Calculations on electrons in Mg2CdTe3 [Cc] with HSE06 with spin–orbit coupling yield a S at carrier concentration 1e+18 cm⁻³ and T = 300 K of -267 uV/K, a S at carrier concentration 1e+19 cm⁻³ and T = 300 K of -102 uV/K and a S at carrier concentration 1e+20 cm⁻³ and T = 300 K of -26 uV/K.
With r2SCAN+rVV10, we obtain for BaSrTe4 [P4/nbm] a √⟨u²⟩ per Cartesian component for Ba at 298 K of 0.118 Å, a √⟨u²⟩ per Cartesian component for Sr at 298 K of 0.119 Å and a √⟨u²⟩ per Cartesian component for Te at 298 K of 0.123 Å.
Calculations on Sr₂TiIrO₆ (strontium titanium iridium oxide) [No. 12] with r2SCAN meta-GGA (remark: may be too low, without LO-TO splitting) yield a high-frequency edge of the phonon DOS of 813 1/cm.
With r2SCAN+rVV10, we obtain for Sn₂P₂S₆ [No. 7] a volume of 23.4 A^3/atom. When Sn2P2S6 (Pc) is measured, the volume is 22.86 Å³/atom (diffraction).